How well do first-principles methods describe ThSi2-type BaGe2?

Volume
- calculated, BEEF-vdW: 29.29 Å³/atom
- calculated, DFT (LDA): 26.23 Å³/atom
- calculated, PBE+D3: 27.53 Å³/atom
- calculated, revPBE+D3: 27.3 Å³/atom
- calculated, DFT-PBE: 28.71 Å³/atom
- calculated, DFT (r2SCAN): 28.19 Å³/atom
- calculated, HSE06+D3: 26.52 Å³/atom
- calculated, r²SCAN+D3: 27.64 Å³/atom
- calculated, hybrid DFT (HSE06): 28.02 Å³/atom
- calculated, rev-vdW-DF2: 27.97 Å³/atom
- calculated, PET-MAD-S 1.6 (machine-learned potential): 27.97 Å³/atom
- calculated, DFT-PBEsol: 27.15 Å³/atom
- calculated, B3LYP: 30.1 Å³/atom
- calculated, PBE0: 28.14 Å³/atom
- expt.: 27.93 Å³/atom (diffraction)
- expt.: 27.76 Å³/atom (diffraction)

Lattice constant c
- calculated, B3LYP: 14.92 Å
- calculated, HSE06+D3: 14.4 Å
- calculated, PBE+D3: 14.69 Å
- calculated, HSEsol: 14.48 Å
- calculated, DFT-PBE: 14.87 Å
- calculated, DFT-PBEsol: 14.64 Å
- calculated, hybrid DFT (HSE06): 14.64 Å
- calculated, LAK: 15.04 Å
- calculated, DFT (r2SCAN): 14.71 Å
- calculated, r²SCAN0: 14.56 Å
- calculated, PBE0: 14.61 Å
- calculated, DFT (LDA): 14.44 Å
- calculated, optB88-vdW: 14.86 Å
- calculated, revPBE: 14.99 Å
- expt.: 14.73 Å (alpha-ThSi2 type, high-pressure phase, X-ray diffraction)
- expt.: 14.737 Å (diffraction)

Lattice constant a
- calculated, r²SCAN+D4: 4.773 Å
- calculated, SCAN: 4.775 Å
- calculated, HSE06+D3: 4.7 Å
- calculated, RPBE: 4.88 Å
- calculated, HSEsol: 4.746 Å
- calculated, LAK: 4.856 Å
- calculated, DFT (LDA): 4.668 Å
- calculated, hybrid DFT (HSE06): 4.78 Å
- calculated, DFT-PBEsol: 4.732 Å
- calculated, PBE0: 4.807 Å
- calculated, r²SCAN+rVV10: 4.761 Å
- calculated, BEEF-vdW: 4.84 Å
- calculated, rVV10: 4.838 Å
- calculated, DFT-PBE: 4.812 Å
- expt.: 4.769 Å
- expt.: 4.755 Å (alpha-ThSi2 type, high-pressure phase, X-ray diffraction)